{"formula": "ZnGa2Se4", "sg": "Ama2", "case": "-0.5% biaxial strain in the (001) plane", "xc": "PET-MAD-S 1.6 (machine-learned potential)", "mean atomic volume [Å³ per atom]": 24.2}
{"formula": "GaAlNP", "sg": "R3m", "case": "at 10 GPa", "xc": "r²SCAN", "mean atomic volume [Å³ per atom]": 14.4}
{"formula": "ordered Sc0.5Ga0.5YN2", "sg": "Cm", "case": "at 7.5 GPa", "xc": "GGA-PBEsol", "mean atomic volume [Å³ per atom]": 13.9}
{"formula": "ordered Sn0.1Si0.9", "sg": "I-4m2", "xc": "MACE-MPA-0 (machine-learned potential)", "mean atomic volume [Å³ per atom]": 21.8}
{"formula": "Ta2Mo2O11", "sg": "R-3m", "case": "at 4 GPa", "xc": "DFT-LDA", "mean atomic volume [Å³ per atom]": 13.1}
{"formula": "Co2RuCu", "sg": "P-6m2", "xc": "MACE-MPA-0 (machine-learned potential)", "mean atomic volume [Å³ per atom]": 12.1}
{"formula": "cubic PbZrO3", "sg": "Pm-3m", "xc": "GGA-PBEsol", "mean atomic volume [Å³ per atom]": 14.2, "observed": "PbZrO3 (Pbam): volume 14.27 Å³/atom (100 K, diffraction)"}
{"formula": "B2 MgAu", "sg": "Pm-3m", "xc": "GGA-PBEsol", "mean atomic volume [Å³ per atom]": 17.3, "observed": "volume 17.48 Å³/atom (diffraction)"}